Simulation summary

In experiments on MgTa2O6 (P42/mnm), the band gap is 4.28 eV (absorption edge in optical transmission).
Task: estimate the HSE06 result for MgTa2O6 (magnesium tantalate) [Imm2, no. 44].
Answer: computed E_gap 4.51 eV

Q: What does HSE06 give for ordered Ba1.5Sr0.5Ag2Se3 [Cm, no. 8] (-1.5% biaxial strain in (100), no Poisson relaxation)?
A: The computed lowest direct band-gap energy E_dir is 2.026 eV and the mean in-plane stress σ∥ (positive = tensile) is -1.680 GPa.

Task: estimate the HSE06 result for Fe1 Ga2 Se4 [I-42m, no. 121] (remark: doubtful).
Answer: computed E_gap 1.90 eV

Q: What does r²SCAN give for Au1 La1 S2 [Pnnm, no. 58]?
A: The V/N is 25.7 Å³/atom.